Calculated properties

## ordered HgS0.25Se0.5Te0.25 in P-4m2
PBEsol+U+SOC results
remark: without LO-TO splitting
highest optical phonon frequency at Γ: 224 cm-1

## BiIn4Sb2Se in I-42m, +2% biaxial strain parallel to (100)
PET-OMAD-S (machine-learned potential) results
remark: without LO-TO splitting
highest optical phonon frequency at Γ: 171 cm-1

## Lu2Ni3Ru in R-3m
PBEsol results
remark: without LO-TO splitting
highest optical phonon frequency at Γ: 296 cm-1

## CN in Pnnm
PBEsol results
remark: without LO-TO splitting
highest optical phonon frequency at Γ: 1330 cm-1
experimental value: CN (Pbca): highest zone-centre phonon 2340 cm⁻¹ (20 K, Raman spectroscopy)

## AgHfPd2 in I4/mmm
PBEsol results
remark: without LO-TO splitting
highest optical phonon frequency at Γ: 182 cm-1

## ordered Ga0.6Al0.4As0.2Sb0.8 in R3m, ε_[0001] = -2.4%, uniaxial
r²SCAN results
remark: without LO-TO splitting
highest optical phonon frequency at Γ: 341 cm-1

## Au2MgMnN2Pt4 in I4/mmm, in the unit cell of MgMnNi4Au2N2
r²SCAN results
remark: without LO-TO splitting
highest optical phonon frequency at Γ: 929 cm-1

## ordered Mg0.25Zn0.75S in Pm
PBEsol results
remark: without LO-TO splitting
highest optical phonon frequency at Γ: 367 cm-1

## CaSiF6 in Fm-3m, on the lattice of CaTiF6
r²SCAN results
remark: without LO-TO splitting
highest optical phonon frequency at Γ: 651 cm-1

## CHf2 in P-3m1
PET-MAD-S 1.6 (machine-learned potential) results
remark: without LO-TO splitting
highest optical phonon frequency at Γ: 533 cm-1

## SrLa2TiO6 in R-3
SevenNet-l3i5 (machine-learned potential) results
remark: without LO-TO splitting
highest optical phonon frequency at Γ: 634 cm-1

## CuTi3Zn2 in P4/mmm
HSE06 results
remark: without LO-TO splitting
highest optical phonon frequency at Γ: 251 cm-1

## Ga2MgTi in P4/mmm, ε_[001] = +1.6%, uniaxial
PBEsol results
remark: without LO-TO splitting
highest optical phonon frequency at Γ: 325 cm-1

## Hf2MoIn in P4/mmm
optB86b-vdW results
remark: without LO-TO splitting
highest optical phonon frequency at Γ: 193 cm-1

## AuCa2CuO4 in P4/mmm
PBEsol results
remark: without LO-TO splitting
highest optical phonon frequency at Γ: 815 cm-1

## O5SSc2Sr3 in P4/mmm, +0.75% biaxial strain parallel to (001)
PBEsol results
remark: without LO-TO splitting
highest optical phonon frequency at Γ: 734 cm-1

## emplectite BiCuS2
r²SCAN results
remark: without LO-TO splitting
highest optical phonon frequency at Γ: 321 cm-1

## ordered Mg0.5Hg0.5Te in P3m1, at p = 3 GPa
r²SCAN results
remark: without LO-TO splitting
highest optical phonon frequency at Γ: 271 cm-1

## HfSiZr in P4/nmm, in the unit cell of HfTiSi
HISS results
remark: without LO-TO splitting
highest optical phonon frequency at Γ: 422 cm-1

## RuSi2Zr2 in Immm, ε_[001] = -0.5%, uniaxial
r²SCAN results
remark: without LO-TO splitting
highest optical phonon frequency at Γ: 430 cm-1

## H2SeSr2 in I4/mmm, sheared by +6.75% between the [110] and [001] axes
r²SCAN results
remark: without LO-TO splitting
highest optical phonon frequency at Γ: 963 cm-1

## Sc2YAl2N5 in R3m, +1.5% biaxial strain in the (0001) plane
PBEsol results
remark: without LO-TO splitting
highest optical phonon frequency at Γ: 678 cm-1

## InSiCN in P3m1
PBEsol results
remark: without LO-TO splitting
highest optical phonon frequency at Γ: 803 cm-1

## BeCd4Se3Te2 in Imm2, at p = 3 GPa
HSE06 results
remark: without LO-TO splitting
highest optical phonon frequency at Γ: 465 cm-1